Crystal  Space group  System  Theory  Remark  Result  experiment
bismuth-IV  -  [010] axis strained uniaxially by -1%  PBEsol  -  lattice constant a 11.40 Å; lattice constant b 6.594 Å; lattice constant c 6.551 Å; density 11.28 g/cm³; mean distance to the nearest neighbour 3.291 Å; shortest distance from Bi to its first shell of neighbours 3.245 Å  Bi (Cmce): a = 4.53, c = 4.87 Å (film, 1 layer, 295 K, STM, on the paper's own axes); unstrained Bi (rhombohedral, R-3m): density 9.8 g/cm³ (298 K)
stibnite antimony trisulfide  -  biaxially strained by +1.5% in the (100) plane  MACE-MPA-0+D3(BJ) (machine-learned potential)  -  volume 24.4 Å³ per atom  unstrained Sb2S3 (Pnma): volume 24.36 Å³/atom (diffraction)
Ti6C  P-31m  -  HSE06  -  volume 15.6 Å³ per atom  -
hexagonal LaSH  P6̄m2  -  LDA (VWN)  -  mean electron mass 0.37 electron masses  -
hexagonal Ir₃Fe  P6₃/mmc  -  PBEsol  not the ground state  density 19.62 g/cm³; mean distance to the nearest neighbour 2.621 Å; lattice constant a 5.385 Å; lattice constant c 4.263 Å; mean distance from the Ir site to its 12 nearest neighbours 2.668 Å  Ir3Fe (chengdeite, Pm-3m): density 19.3 g/cm³ (X-ray density)
monoclinic Sr₂NiPdS₄  C2/m  -  r²SCAN  -  mean distance from the S site to its 2 nearest neighbours 2.297 Å  -
tetragonal Cs₅AuO₂Te  P4/mmm  +1.5% strain along [001], no Poisson relaxation  revTPSS  -  median energy of the optical transitions 5.669 eV  -
trigonal Ca₂MnI₆  P3̄1m  2 GPa  evGW0@r²SCAN  -  calculated band gap 4.72 eV  -
Heusler FeCo2Ge  Fm-3m  -2% biaxial strain in the (110) plane  r²SCAN  -  net moment 1.50 μB per atom  unstrained FeCo2Ge (full-Heusler, Fm-3m): saturation moment per atom 1.425 μB
monoclinic Li₄CdN₂  C2/m  -  r²SCAN  -  hole mass (harmonic mean over directions) 1.208 m_e; median energy of the optical transitions 3.980 eV  -
orthorhombic Co₃Zn  Imm2  -  MACE-MPA-0 (machine-learned potential)  -  bulk modulus 173 GPa  -
trigonal LuZrSbO₆  P312  lattice parameters set to LaZrSbO₆ values  PBEsol  -  mean distance to the nearest neighbour 2.087 Å; mean distance from the Lu site to its 6 nearest neighbours 2.376 Å  -
pyrochlore indium germanate  -  -  HSE06  -  calculated band gap 3.07 eV  In2Ge2O7 (C2/m): band gap 4.43 eV
K2NiF4-type calcium orthogermanate  -  biaxially strained by +1.5% in the (100) plane  WC  -  mean electron mass 0.41 electron masses  -
rhombohedral Sn₄Si₃  R3m  ε_biax = +2% in the (0001) plane, all other strains zero  r²SCAN  -  mean distance to the nearest neighbour 2.621 Å; shortest distance from Sn to its first shell of neighbours 2.617 Å; longest distance from Sn to its first shell of neighbours 2.855 Å  -
monoclinic Y₃Te₂S₂  C2/m  -  PBEsol  -  density of states within about 0.2 eV of the Fermi level 0.383 states/eV per atom  -